Formula & Space group & Case & Theory & Remark & Result & measured \\
\hline
Cd1 Pb1 S3 Sn1 & I4mm & - & RPBE & doubtful: it includes the strain energy of another functional's geometry & E_form -0.46 eV/atom & - \\
wurtzite CdSe & P63mc & - & r2SCAN & - & average electron effective mass 0.10 mₑ & electron mass = 0.13 m_e (mean value) \\
YSc2AlN4 & C2/m & - & PBEsol & - & mean distance between the aluminum site and the 6 closest atoms 2.189 angstrom & - \\
GeSe & - & sheet, +1.5% biaxial strain in its plane & AM05 & without LO-TO splitting & maximum zone-center phonon frequency (no LO-TO splitting) 242 cm⁻¹ & - \\
L10 PdAu & - & - & r2SCAN & - & density 15.56 g cm⁻³; mean nearest-neighbour distance 2.834 angstrom & - \\
In2 O3 & Pbcn & +1% equibiaxial strain in (001) & SCAN & doubtful & orientationally averaged effective hole mass (harmonic average) 2.125 mₑ & - \\
rutile VO2 & P42/mnm & +0.5% biaxial strain in the (001) plane & r2SCAN & doubtful & average volume per atom 9.7 Å³/atom & unstrained VO2 (P42/mnm): volume = 9.77 Å³/atom (diffraction) \\
zinc blende GaN & F-43m & pressure: 3 GPa & LDA & - & average volume per atom 11.1 Å³/atom & GaN (P63mc) at ambient pressure: volume = 11.52 Å³/atom (diffraction) \\